Crystal; Symmetry; Case; expt.; Theory; Remark; Volume [Å³/atom]
Hg₂Sn₂SeTe₃; R3̄m; -; -; GGA-PBEsol; -; 27.7
anti-CdI2-type dititanium monoxide; -; -0.5% [0001] uniaxial strain; -; GFN1-xTB (tight binding); -; 12.5
CdAlBSnO₆; R3; -; -; PET-OMat-S (machine-learned potential); -; 12.0
TaAu6Ag; C2/m; -; -; r2SCAN meta-GGA; -; 17.4
HfPo; P6₃/mmc; -; volume 23.95 Å³/atom (diffraction); HSE06 hybrid DFT; -; 25.5
C₁₂H₄I₄O₂S₄; P1̄; -; volume 17.76 Å³/atom (300 K, diffraction); MACE-MPA-0+D3(BJ) (machine-learned potential); doubtful: it relaxed to a cell whose proportions differ from the given one's by over 8%; 17.4
Ga₂BPAs₂; Imm2; -; -; GGA-PBEsol; -; 18.4
Sn₂Au₃Ni₃; Pm; under biaxial strain of -0.8% in the (001) plane; -; GGA-PBEsol; -; 15.4
Cu₆Ni₆Ag₂Co; Fmm2; at p = 6 GPa; -; EAM (force field); -; 11.8
Ga₂InS₃; C2/m; -; -; optPBE-vdW; -; 24.6
CuInSn; R-3m; -; -; GGA-PBEsol; -; 21.0
SiTe; C2; -0.5% uniaxial strain along [100]; -; r²SCAN+D3(BJ); -; 30.7